First-principles data

Compound	Space group	System	Functional	Remark	Theoretical band gap [eV]	measured
Zn₂Au₄YMg	-	(11-20) surface slab, t ≈ 9 Å, outermost Au atoms replaced with Cu	DFT-PBEsol	-	0.00	-
monoclinic ZrYSe₃	P2₁/m	-	HISS	-	0.00	-
monoclinic V₂Ga₂O₇	C2/m	(010) surface plane, 8.5 Å thin film	hybrid DFT (HSE06)	-	2.06	-
Zr3TiAs4	P3m1	(11-20) surface, 5.6 Å film	DFT (r2SCAN)	-	0.00	-
Hf2CN4	P-3m1	-	hybrid DFT (HSE06)	-	3.53	-
cubic GaSe	Fm-3m	-	optB88-vdW	-	0.00	GaSe (hexagonal layered, P-6m2): band gap 2.01 eV (300 K, photoluminescence)
tetragonal Cu₄Zr₆ScY	I4mm	-	AM05	-	0.00	-
NaH2I	P21/m	-	HSE06+D3	-	5.44	-
tetragonal Cu₂CoZr	I4/mmm	(100) surface plane, 7.2 Å thin film	hybrid DFT (HSE06)	-	0.00	-
tetragonal BaGeAs₂	I-42d	(110) surface plane, 7.9 Å thin film	hybrid DFT (HSE06)	-	1.64	-
tetragonal Sn₅Mg₃O₈	P4mm	-	rVV10	-	1.37	-
orthorhombic NaP	P2₁2₁2₁	-	DFT (LDA)	-	0.81	-
Zr2TaSe5Te	Cm	sheet, 2 layers	r²SCAN+D3(BJ)-ATM	-	0.00	-
tetragonal ordered Ge₀.₇₅Si₀.₂₅	I-42d	(110) surface plane, H-passivated thin film, t = 11.9 Å	r²SCAN+D3(BJ)	-	1.22	-
tetragonal Al₂Au₂Sr	I4/mmm	(100) surface plane, 4.3 Å thin film	hybrid DFT (HSE06)	-	0.00	-
tetragonal ordered PbS₀.₈Se₀.₂	I4/m	-	DFT-PBEsol	-	0.19	-
Hf2CuSi4	Cmcm	(001) surface, 5.5 Å film	HISS	-	0.00	-
rhombohedral ordered Sn₀.₂₅Ge₀.₇₅Se₀.₇₅Te₀.₂₅	R3m	-	hybrid DFT (HSE06)	-	0.48	-
orthorhombic Sc₄CP₂	Pbam	(010) surface plane, 15.5 Å thin film	HSEsol	-	0.00	-
rhombohedral YLi₂RbCl₆	R-3	(11-20) surface plane, 13.0 Å thin film	HISS	-	6.75	-
monoclinic Pd₇V₅	C2/m	(100) surface plane, 4.1 Å thin film	DFT (r2SCAN)	-	0.00	-
Fe3Co4	-	(001) film, about 10 Å thick ({100} on the underlying cubic axes), with Pd for the outermost Co	HISS	-	0.00	-
tetragonal ordered In₀.₅Ga₀.₅As	P-4m2	-	HISS	-	0.97	In0.5Ga0.5As (alloy, F-43m): band gap 0.75 eV
LaPtAuSi2	-	(100) film, about 11 Å thick (on the ordered crystal's own axes), with Zn for the outermost Au	DFT-PBEsol	-	0.00	-
monoclinic ordered Cd₀.₄Zn₀.₆Se₀.₄Te₀.₆	Cm	-	hybrid DFT (HSE06)	-	1.73	-
tetragonal NiIr₈	I4/mmm	(110) surface plane, 11.4 Å thin film	DFT (r2SCAN)	-	0.00	-
TaV5Si2	P-4m2	-	DFT-PBEsol	-	0.00	-
cubic CrMo	Fd-3m	(111) surface plane, 13.8 Å thin film	WC	-	0.00	-
tetragonal SnNi₂La₂	P4/mbm	(100) surface plane, 7.5 Å thin film	HSE12	-	0.00	-
orthorhombic Ag₂Au₃Ba₃	Cmcm	(010) surface plane, 11.6 Å thin film	hybrid DFT (HSE06)	-	0.00	-
rhombohedral SnCd₂Pb₂Se₅	R-3m	(11-20) surface plane, 6.3 Å thin film	hybrid DFT (HSE06)	doubtful	0.25	-
tetragonal InIr₈	I4/mmm	(100) surface plane, 8.2 Å thin film	DFT-PBEsol	-	0.00	-